Calculated properties

## ordered ZnS0.5Te0.5 in P3m1, No. 156
PBEsol results
remark: doubtful: the gap is so narrow that the bands may be inverted
electron effective mass: 0.10 m0

## YCl3 (yttrium(III) chloride), 2D sheet
HSE06 results
calculated bandgap: 6.6 eV

## BaSrZr2O6 in Fm-3m
rigid-ion Morse (force field) results
G_Hill: 102.8 GPa
polycrystalline Young's modulus (Hill): 259.2 GPa
elastic constant C11: 387.6 GPa
elastic constant C12: 77.61 GPa
elastic constant C44: 77.60 GPa
polycrystalline Poisson's ratio ν (Hill average): 0.261

## ordered Cd0.5Zn0.5SnO3 in R3, No. 146, -1% equibiaxial strain in (0001)
SevenNet-0 (machine-learned potential) results
cell volume per atom: 13 Å^3/atom

## AlB3N2P2 in R3m, No. 160, pressurized to 6 GPa
PBE results
hole effective mass (harmonic mean over directions): 0.408 m0

## Rb2SbNbO6 in Fm-3m, No. 225
r2SCAN results
cell volume per atom: 13 Å^3/atom

## Ir2CoNi5Si8 in Pm, No. 6, +3% equibiaxial strain in (001)
PET-OMat-S (machine-learned potential) results
cell volume per atom: 13 Å^3/atom

## A15 trichromium silicide
r2SCAN results
cell volume per atom: 11 Å^3/atom
experiment: volume 11.81 Å³/atom (diffraction)

## Mn3Pd in Pm-3m
r2SCAN+rVV10 results
remark: not the ground state
net magnetic moment μ: 2.4 μB per atom

## BP (boron monophosphide) in Fmm2, No. 42
rev-vdW-DF2 results
lowest ω_opt(Γ) (< 0 if imaginary): 258.4 1/cm

## Sn2CSi5 in Cmm2
PW91 results
calculated bandgap: 0.0 eV

## TiNbO4 in Cmmm, No. 65
r2SCAN results
cell volume per atom: 11 Å^3/atom